Computed values

Crystal & Space group & Method & Bulk modulus B$_0$ [GPa] & measured \\
\hline
EuPdIn$_2$ & Cmcm & r2SCAN meta-GGA & 64 & - \\
Pt2SnO6 & P-31m & r2SCAN meta-GGA & 212 & - \\
Sc$_3$C$_4$ & P4/mnc & r2SCAN meta-GGA & 121 & bulk modulus 144 GPa \\
Fe$_5$Co$_{24}$ & I$\bar{4}$3m & r2SCAN meta-GGA & 209 & - \\
Ni$_{15}$Ti$_4$O$_{24}$ & P$\bar{3}$m1 & r2SCAN+U & 194 & - \\
LaAuSc$_2$Te$_6$ & Cmc2$_1$ & r2SCAN meta-GGA & 30 & - \\
PrNdTe$_2$ & R$\bar{3}$m & r2SCAN+rVV10 & 64 & - \\
Ni2SbTe2 & P63/mmc & r2SCAN meta-GGA & 39 & - \\
CuZnVO4 & R3 & r2SCAN+U & 107 & - \\
InPS & P213 & r2SCAN meta-GGA & 70 & - \\
DyAuAl & Pnma & r2SCAN meta-GGA & 104 & - \\
Ca$_2$Cu$_3$O$_5$ & Cmmm & r2SCAN+U & 127 & - \\
Pr$_4$InTe$_3$ & Pm$\bar{3}$m & r2SCAN+rVV10 & 60 & - \\
Co2VO4 & P41 & r2SCAN+U & 178 & - \\
KIrO2 & P63/mmc & r2SCAN meta-GGA & 134 & - \\
Ca$_4$Gd$_4$Ti$_4$Ta$_3$NbO$_{28}$ & P2/m & r2SCAN meta-GGA & 180 & - \\
ScHf$_2$TaC$_4$ & R$\bar{3}$m & r2SCAN meta-GGA & 238 & - \\
NaCl-type YTe & - & r2SCAN meta-GGA & 66 & bulk modulus 67 GPa (powder, high-pressure energy-dispersive XRD) \\
ZnRh$_2$Se$_4$ & Fd$\bar{3}$m & r2SCAN+rVV10 & 99 & - \\
OsBeSi & Fdd2 & r2SCAN meta-GGA & 256 & - \\
CuAu$_3$Ga$_3$AlTe$_8$ & P2 & r2SCAN+rVV10 & 25 & - \\
IrSn & P6/mmm & r2SCAN meta-GGA & 175 & - \\
Ho$_3$MnNi$_4$Sb$_4$ & P$\bar{4}$3m & r2SCAN meta-GGA & 101 & - \\
Ir$_2$Te$_5$ & Pnnm & r2SCAN+rVV10 & 82 & - \\